{"formula": "Cr4PdMnS8", "sg": "F-43m", "xc": "HSE06", "computed bandgap energy [eV]": 0.00}
{"formula": "ordered CuIn0.5Al0.5SeS", "sg": "C2", "xc": "r2SCAN", "ρ_calc [g cm⁻³]": 4.78, "energy relative to competing phases [meV atom⁻¹]": 45, "cohesive energy [eV/atom]": 3.81}
{"formula": "RuMg5(100)", "sg": "C2/m", "xc": "r2SCAN", "surface formation energy [J/m2]": 0.65}
{"formula": "Sr3AgZn", "sg": "P21/m", "case": "(101) surface", "xc": "PBEsol", "vacuum work function [eV]": 2.47}
{"formula": "V8O", "sg": "P4_2/mnm", "xc": "r2SCAN", "bulk modulus B [GPa]": 211}
{"formula": "AgOCN (silver cyanate)", "sg": "P2_1/m", "xc": "BSE on r2SCAN", "C K-edge XLD [Mb]": 21.80, "redshift of the first carbon K-edge peak from the conduction band onset by the Bethe-Salpeter equation [eV]": 3.1}
{"formula": "InZnON", "sg": "P3m1", "case": "temperature: 300", "xc": "Boltzmann equation in r2SCAN", "κl,avg at T = 300 K (r²SCAN) [W m-1 K-1]": 22.0, "lattice thermal conductivity along the least conductive direction at 300 K (BTE, r2SCAN) [W m-1 K-1]": 20.40, "anisotropy factor κ_lat(max)/κ_lat(min) at T = 300 K from the BTE with the r2SCAN meta-GGA": 1.23, "mean relative phonon linewidth at 300 K (BTE, r2SCAN) [%]": 2.21, "proportion of κL due to wave-like phonon tunnelling at 300 K (Boltzmann equation, r2SCAN) [%]": 0.35}
{"formula": "YAB (YAl3(BO3)4)", "sg": "R32", "xc": "HSE06", "computed minimum direct band gap [eV]": 7.44, "expt.": "optical gap 7.5 eV (ultraviolet transmission cutoff)"}
{"formula": "VNbP", "sg": "Pnma", "xc": "r2SCAN", "bulk modulus B [GPa]": 227}
{"formula": "YMoO3", "sg": "Pnma", "xc": "r2SCAN+U", "remark": "without scattering by spins", "a-axis lattice thermal conductivity κ_lat at 300 K (r2SCAN+U, phonon BTE) [W m-1 K-1]": 2.29, "lattice thermal conductivity along the b axis at 300 K (BTE, r2SCAN+U) [W m-1 K-1]": 1.99, "r²SCAN+U Boltzmann transport lattice thermal conductivity κ_lat along [001] at 300 K [W m-1 K-1]": 1.62, "lattice thermal conductivity along the most conductive direction at 300 K (BTE, r2SCAN+U) [W m-1 K-1]": 2.29, "average κL at 300 K without isotope scattering (r2SCAN+U, phonon BTE) [W m-1 K-1]": 1.98}
{"formula": "In2Rh3S2 shandite", "xc": "PBEsol with the coupling to phonons", "Sommerfeld coefficient [mJ/(mol K²)]": 11.80}
{"formula": "tetradymite (Bi2Te2S)", "xc": "rev-vdW-DF2", "E_f [eV/atom]": -0.30}
{"formula": "Au2SrS2", "sg": "I4_1/amd", "xc": "r2SCAN", "cell volume per atom [A^3/atom]": 24.4}
{"formula": "Bi4(P2Se6)3", "sg": "P-1", "xc": "HSE06", "computed bandgap energy [eV]": 2.04}
{"formula": "BaTiSi3O9", "sg": "P-6c2", "case": "(11-20) surface", "xc": "r2SCAN", "ionization energy [eV]": 6.47}
{"formula": "Rh5Ru4(301)", "sg": "I4/mmm", "xc": "r2SCAN", "surface formation energy [J/m2]": 2.49}
{"formula": "α-pentatantalum trisilicide", "sg": "I4/mcm", "xc": "r2SCAN", "rms group velocity of electrons at the Fermi energy [10⁵ m/s]": 3.05, "Drude plasma frequency for E ∥ a [eV]": 2.33, "plasma frequency for light polarized along b [eV]": 2.33, "ωp,c [eV]": 2.81}
{"formula": "Cd2CaSe3", "sg": "Imm2", "xc": "AMSET without the carriers' screening of phonons (r2SCAN's bands fitted to HSE06's, with spin-orbit coupling)", "μe (AMSET, 900 K) [cm² V⁻¹ s⁻¹]": 34, "AMSET power factor at 900 K and optimal electron doping [μW/(cm K²)]": 3.9, "S (AMSET, ne = 10¹⁹ cm⁻³, T = 900 K) [μV K⁻¹]": -249, "ZT at optimal n-type doping (T = 900 K, assumed κL)": 0.28, "electron mobility μe at 900 K along the second-highest-mobility axis (AMSET) [cm² V⁻¹ s⁻¹]": 31, "inverse electron lifetime due to polar phonons in the impurity-free crystal at 900 K [per ps]": 214.9}
{"formula": "Al2BeTe4", "sg": "I-4", "xc": "Boltzmann equation in r2SCAN", "proportion of κL due to wave-like phonon tunnelling at 300 K (Boltzmann equation, r2SCAN) [%]": 0.41, "anisotropy factor κ_lat(max)/κ_lat(min) at T = 300 K from the BTE with the r2SCAN meta-GGA": 1.01, "lattice thermal conductivity along the least conductive direction at 300 K (BTE, r2SCAN) [W m-1 K-1]": 9.79, "mean relative phonon linewidth at 300 K (r2SCAN) [%]": 0.5, "κl,avg at T = 300 K (r²SCAN) [W m-1 K-1]": 9.88}
{"formula": "Sc6ReO12", "sg": "R-3", "xc": "HSE06", "computed minimum direct band gap [eV]": 1.77, "bandgap calculated with spin–orbit coupling (SOC) [eV]": 1.68}
{"formula": "BeCu2GeS4", "sg": "I-42m", "xc": "TASK", "excess of the minimum direct energy gap over Eg (DFT, TASK functional) [eV]": 0.13}
{"formula": "Ra4OF6", "sg": "P4_2/nmc", "xc": "r2SCAN", "ρ_calc [g cm⁻³]": 6.60, "energy relative to competing phases [meV atom⁻¹]": 27, "cohesive energy [eV/atom]": 5.03}
{"formula": "Zn2TeO5", "sg": "P21", "xc": "r2SCAN", "E_f [eV/atom]": -1.32}
{"formula": "ScAsTe", "sg": "Pnma", "xc": "LAK", "computed Eg,dir − Eg (LAK) [eV]": 0.07}
{"formula": "Al3CuSc3Ge2", "sg": "P-62m", "xc": "r2SCAN", "ρph(300 K) along the best-conducting direction (r2SCAN, SOC-corrected where applicable) [μΩ cm]": 27.79}
{"formula": "InCdAsS", "sg": "R3m", "xc": "r2SCAN", "electronic part of the relative permittivity at the r²SCAN level": 8.55}
{"formula": "ZnLi4TeO6", "sg": "C2", "xc": "r2SCAN", "E_f [eV/atom]": -1.89}
{"formula": "AlScY", "sg": "P6_3/mmc", "xc": "Meep, on r2SCAN", "photomask dense-line image contrast [%]": 92.3, "mask's best-focus shift between two pitches [nm]": 10.3}
{"formula": "Li2Cs2As", "sg": "R-3m", "xc": "r2SCAN", "reflectance difference between polarizations at 633 nm [points]": 9}
{"formula": "Al3AuHf2(10-11)", "sg": "R-3m", "xc": "r2SCAN", "surface formation energy [J/m2]": 1.77}
{"formula": "Ni2SiO4", "sg": "Fd-3m", "xc": "r2SCAN+U", "shear modulus [GPa]": 110, "elastic modulus (E) [GPa]": 283, "expt.": "shear modulus 106 GPa (spinel, single crystal, 298 K)"}
{"formula": "Sc2Zr5O13", "sg": "P1", "case": "(111) surface", "xc": "r2SCAN", "surface formation energy [J/m2]": 1.10}